Q: What does rVV10 give for Nb2Mo2SSe7 (space group P3m1) (remark: without LO-TO splitting)?
A: The highest Γ-point phonon frequency is 388 cm-1.

Task: estimate the DFT-PBEsol result for ilmenite-type NaNbO3 (space group R-3).
Answer: average high-frequency dielectric constant 4.005, n∞ (orientational average) 2.001 and linear birefringence (e-ray index minus o-ray index) -0.419

Task: estimate the DFT (r2SCAN) result for La2Ag2O5 (space group C2/m) (at 2 GPa).
Answer: volume 14.9 A^3/atom

Task: estimate the DFT-PBEsol result for CsTiO6Br (space group P312).
Answer: bulk modulus B0 56 GPa

Task: estimate the DFT-PBEsol result for antiperovskite Sc3BIn (space group Pm-3m).
Answer: density of states N(E) averaged over approximately EF ± 0.4 eV 1.052 states/eV per atom, Hill shear modulus 57.40 GPa, polycrystalline Young's modulus (Hill) 139.8 GPa, elastic modulus C11 169.7 GPa, elastic modulus C12 39.19 GPa and elastic modulus C44 52.69 GPa

Q: What does DFT (r2SCAN) give for infinite-layer SrCuO2 (space group P4/mmm) (+3.6% [110] uniaxial strain, lateral dimensions fixed)?
A: The density of states N(E) averaged over approximately EF ± 0.2 eV is 0.184 states/eV per atom, the average band velocity magnitude at EF is 6.652 10⁵ m/s, the Drude ħω_p (rms average over x, y and z) is 4.023 eV, the directionally averaged resistivity–mean free path product is 20.84 10⁻¹⁶ Ω m², the strain energy per atom is 15.19 meV per atom and the σ (uniaxial, tension positive) is 10.00 GPa.

Q: What does r2SCAN+SOC give for PbGe5Si2 (space group Pmm2)?
A: The density of states N(E) averaged over approximately EF ± 0.4 eV is 0.041 states/eV per atom.

Task: estimate the hybrid DFT (HSE06) result for ScInAlN3 (space group P3m1) (+1% (0001) biaxial strain).
Answer: volume 10.9 A^3/atom

Task: estimate the DFT-PBEsol result for hexagonal LiIO3 (at 10 GPa).
Answer: calculated direct band gap 3.150 eV

Task: estimate the DFT (LDA) result for InAlS2 (space group Pnma).
Answer: directional harmonic mean hole mass ⟨1/mh*⟩⁻¹ 0.482 m_e

Task: estimate the PET-OMat-S (machine-learned potential) result for beta-ZnMoO4 (-4.5% (100) biaxial strain).
Answer: volume 10.8 A^3/atom
As measured, unstrained ZnMoO4 (P-1) has a volume of 14.27 Å³/atom (diffraction).

Task: estimate the vdW-DF-cx result for Ag2AuTlTiS4 (space group P-42m).
Answer: volume 24.7 A^3/atom

Q: What does hybrid DFT (HSE06) give for La2Mn2O3Se2 (space group I4/mmm)?
A: The volume is 18.1 A^3/atom.

Task: estimate the DFT-PBEsol result for Co3Si (space group P6_3/mmc).
Answer: density of states N(E) averaged over approximately EF ± 0.2 eV 1.110 states/eV per atom

Task: estimate the hybrid DFT (HSE06) result for HfZr3N4Se2 (space group Cm).
Answer: highest zone-center phonon frequency of the computed cell 686.9 cm-1 and ΔH_mix relative to Hf2N2Se (P-3m1) and Zr2N2Se (P-3m1) 0.224 meV per atom

Task: estimate the hybrid DFT (HSE06) result for K3TaS4 (space group P-43m).
Answer: calculated direct band gap 4.082 eV

Q: What does DFT (r2SCAN) give for InGa2BAs4 (space group R3m) (remark: without LO-TO splitting)?
A: The highest Γ-point phonon frequency is 630 cm-1.

Task: estimate the DFT-PBEsol result for K2AgOI (space group P4/mmm).
Answer: εs 8.0

Q: What does hybrid DFT (HSE06) give for ZnSiN2 (space group I-42d) (-0.5% (001) biaxial strain)?
A: The calculated VBM–CBM gap is 4.64 eV.

Q: What does DFT (LDA) give for Mg4P2O (space group I4/mmm)?
A: The lowest optical phonon frequency at Γ (imaginary shown as negative) is 127.7 cm-1, the average high-frequency dielectric constant is 8.236 and the n∞ (orientational average) is 2.870.

Q: What does DFT (LDA) give for LiBa2CuP2 (space group P-6m2) (remark: doubtful: it includes the strain energy of another functional's geometry)?
A: The heat of formation is -0.84 eV/atom.

Task: estimate the DFT (r2SCAN) result for HfCuGa (space group Immm).
Answer: density of states N(E) averaged over approximately EF ± 0.2 eV 0.581 states/eV per atom, Drude ħω_p (rms average over x, y and z) 4.493 eV and directionally averaged resistivity–mean free path product 12.45 10⁻¹⁶ Ω m²

Q: What does DFT (r2SCAN) give for TeS2 (space group R-3m) (-2% (0001) biaxial strain)?
A: The calculated direct band gap is 0.899 eV.

Q: What does DFT-PBEsol give for As2Te2Se (space group Immm)?
A: The bulk modulus B0 is 50 GPa.